1. tetragonal AlRe2 (space group I4/mmm): DFT-HSE06 volume 14.1 Å³ per atom
2. tetragonal PdPt6Ti (space group P4/mmm), pressure: 15 GPa: DFT-HSE06 (remark: without LO-TO splitting) ω_max(Γ) 230 cm-1
3. cubic HfLi3NaS4 (space group P-43m): GW (G₀W₀@r²SCAN) theoretical E_g 5.62 eV
4. hexagonal FrI3Mg (space group P63/mmc): PET-MAD-S 1.6+D3(BJ) (machine-learned potential) elastic modulus C44 3.44 GPa, Poisson's ratio (Hill) 0.287
5. orthorhombic Al2BP3 (space group Imm2): DD-r²SCANH theoretical minimum direct band gap 1.961 eV
6. rhombohedral GePb2Si2 (space group R-3m): DFT-r2SCAN theoretical E_g 0.00 eV
7. MgCdZn2 (space group Cmmm): BEEF-vdW density of states within about 0.2 eV of the Fermi energy 0.372 states/eV per atom
8. V4InSiC2 (space group P-6m2): DFT (LDA) theoretical E_g 0.00 eV
9. orthorhombic Ca2CuGaRh (space group Imm2), pressure: 0.5 GPa: DFT-r2SCAN volume 20.4 Å³ per atom
10. triclinic Lu2O6ScY (space group P1): DFT-PBEsol (remark: doubtful) harmonic average of the effective mass of holes over crystal directions 1.591 m₀
11. D019 Ti3In (space group P63/mmc): DFT-PBEsol phonon contribution to the basal-plane electrical resistivity at 300 K 99.42 micro-ohm cm, phonon-limited resistivity along the c axis at 300 K 43.35 micro-ohm cm, electron-phonon coupling strength λ 0.300, conduction-electron mean free path at 300 K 3.940 nm
12. cubic AsBa2LaO6 (space group Fm-3m): DFT-r2SCAN (remark: doubtful) harmonic average of the effective mass of holes over crystal directions 1.740 m₀
13. tetragonal BaInZn3 (space group I4mm): SevenNet-l3i5 (machine-learned potential) lowest optical phonon frequency at Γ (imaginary shown as negative) 22.66 cm-1
14. cubic C2GaInMn6 (space group Fm-3m), under uniaxial strain of +2% in the [001] direction: PET-OMat-S (machine-learned potential) volume 11.7 Å³ per atom
15. monoclinic B2BaMgS6Sr (space group Cm), +1% (100) biaxial strain: r²SCANh theoretical E_g 2.67 eV
16. monoclinic Hf2SSe5Sn (space group Cm): r²SCAN+D3(BJ) heat of formation -1.17 eV/atom
17. cubic AgBaBiSr (space group F-43m), at the lattice parameters of SrCaAgBi: SCAN (remark: doubtful) density of states within about 0.2 eV of the Fermi energy 0.046 states/eV per atom
18. reidite (O4SiZr) (space group I41/a): rigid-ion Morse (force field) volume 9.9 Å³ per atom [observed: volume 10.09 Å³/atom (diffraction)]
19. trigonal Ge2O6Sn (space group P-31m): DFT (LDA) lowest optical phonon frequency at Γ (imaginary shown as negative) 154.8 cm-1
20. monoclinic F6PRb (space group C2/m): HSE06+BSE binding energy E_bind of the lowest momentum-direct exciton 3.225 eV, excitation energy of the lowest-lying bright excitonic state 7.853 eV, refractive index at 589 nm including excitonic effects 1.374
21. tetragonal BaO6SrZr2 (space group I-42m): rigid-ion Morse (force field) bulk modulus B_0 158 GPa
22. tetragonal MnO6Sr2W (space group I4/m): DFT-PBEsol (remark: not the ground state) total magnetic moment per atom 0.44 μB/atom
23. trigonal AcCuO6Se (space group P312): mBEEF maximum site-projected spin moment 0.961 μB
24. In2Ga2STe3 (space group P3m1), -1.5% biaxial strain in the (0001) plane: DFT (LDA) theoretical minimum direct band gap 0.333 eV
25. beta-GaSe: DFT (LDA) theoretical minimum direct band gap 0.819 eV [observed: smallest direct gap 1.97 eV (powder, diffuse reflectance)]
26. tetragonal RuTa2 (space group I4/mcm): DFT-r2SCAN crystal density 14.94 g cm⁻³, mean nearest-neighbor separation 2.680 angstrom, lattice parameter along the a axis 6.205 angstrom, c-axis lattice parameter 5.344 angstrom, mean distance between the ruthenium site and the 10 closest atoms 2.682 angstrom
27. orthorhombic NbNi2Ti3 (space group Fmm2): DFT-PBEsol Debye temperature from elastic constants 329.2 K
28. orthorhombic SnTaV (space group Imma): DFT-r2SCAN electron-phonon coupling strength λ 0.486, conduction-electron mean free path at 300 K 3.503 nm
29. LaAgZn2 (space group F-43m): DFT-PBEsol volume 20.3 Å³ per atom
30. tetragonal HfPd6Zn (space group P4/mmm): PET-OMat-S (machine-learned potential) elastic modulus C44 85.78 GPa, Poisson's ratio (Hill) 0.342, polycrystalline longitudinal elastic wave velocity v_l 4.408 km/s, isotropic aggregate V_S 2.160 km/s, Debye temperature from elastic constants 289.1 K
31. tetragonal BMn2 (space group I4/mcm): DFT-r2SCAN volume 8.6 Å³ per atom [observed: volume 9.29 Å³/atom (diffraction)]
32. chalcopyrite AuInTe2: PBEsol+D3 (remark: without LO-TO splitting) ω_max(Γ) 181 cm-1